Calculated properties

## SeOF2 (P2_1/m)
HSE06+D3 results
mean atomic volume: 17.1 Å^3/atom
expt.: SeOF2 (Pca21): volume 16.44 Å³/atom (diffraction)

## AlB3P4 (Cm)
r2SCAN results
mean atomic volume: 13.7 Å^3/atom

## CsRbMg2Bi2 (P4mm)
HSE06 results
mean atomic volume: 37.6 Å^3/atom

## Ti2Si5C7 (R3m)
r2SCAN results
mean atomic volume: 11.1 Å^3/atom

## LaY2NC2 (P-3m1), +1% biaxial strain in the (0001) plane
AM05 results
mean atomic volume: 16.9 Å^3/atom

## MgGeP2 (P-4m2)
optB86b-vdW results
mean atomic volume: 22.4 Å^3/atom

## Co2AgSn4 (R-3m)
PBEsol results
mean atomic volume: 19.1 Å^3/atom

## ZrIr2Li (P4/mmm)
HSE06 results
mean atomic volume: 15.0 Å^3/atom

## RhIr7 (Fm-3m)
BLYP results
mean atomic volume: 15.3 Å^3/atom

## In2GaBi3 (I-4m2)
PET-OMat-S (machine-learned potential) results
mean atomic volume: 38.2 Å^3/atom

## SrCaPt3Zn (R3m)
PBEsol results
mean atomic volume: 18.7 Å^3/atom

## Ir2Ag5 (C2/m)
HSE06 results
mean atomic volume: 16.7 Å^3/atom

## FePbF6 (Fm-3m)
r2SCAN+rVV10 results
mean atomic volume: 17.8 Å^3/atom

## AuGeAs2 (C2/m), +3% biaxial strain in the (100) plane
r2SCAN results
mean atomic volume: 21.3 Å^3/atom

## P2Se3 (P-3m1)
rev-vdW-DF2 results
mean atomic volume: 21.4 Å^3/atom

## CaWO4 (I41/a)
HSE06 results
mean atomic volume: 13.2 Å^3/atom
expt.: volume 13.03 Å³/atom (diffraction)

## TiPd3Zn2 (P4/mmm)
r2SCAN results
mean atomic volume: 14.4 Å^3/atom

## AgHg2GaS4 (I-42m)
r2SCAN0+SOC results
mean atomic volume: 23.3 Å^3/atom

## Ni3Sn (P63/mmc), -2.4% uniaxial strain along [1-100]
MACE-MPA-0 (machine-learned potential) results
mean atomic volume: 12.8 Å^3/atom
expt.: unstrained Ni3Sn (P63/mmc): volume 12.89 Å³/atom (diffraction)

## P2O2Se (I4/mmm)
MS2 results
mean atomic volume: 12.4 Å^3/atom

## TiSnTaSe6 (P3m1)
HSE06+D3(BJ) results
mean atomic volume: 21.7 Å^3/atom

## ZnN6 (C2), (001) plane strained biaxially by -2.4%
r2SCAN results
mean atomic volume: 13.6 Å^3/atom

## ordered PtGe0.5Si0.5 (Pmn2_1)
r2SCAN results
mean atomic volume: 15.7 Å^3/atom

## AgZn2GaTe4 (I-42m)
r2SCAN results
mean atomic volume: 29.6 Å^3/atom

## SnCdTe2 (P3m1)
vdW-DF3-opt2 results
mean atomic volume: 36.6 Å^3/atom

## NaAuP2 (Cm)
TM results
remark: doubtful: the cell isn't fully relaxed
mean atomic volume: 22.0 Å^3/atom

## HfZr2Cu (P4/mmm)
BEEF-vdW results
mean atomic volume: 20.3 Å^3/atom

## Cu2HgSiSe4 (I-42m), (001) plane strained biaxially by -1.5%
HISS+SOC results
mean atomic volume: 22.2 Å^3/atom

## Ru3Rh (Pm-3m)
LDA results
mean atomic volume: 13.1 Å^3/atom

## NbAu3 (P4/mmm)
vdW-DF3-opt2 results
mean atomic volume: 17.4 Å^3/atom

## CoNiAs (P4/nmm)
vdW-DF2 results
mean atomic volume: 13.8 Å^3/atom

## K2CdSnCl6 (R-3)
PET-OMAD-S (machine-learned potential) results
mean atomic volume: 28.8 Å^3/atom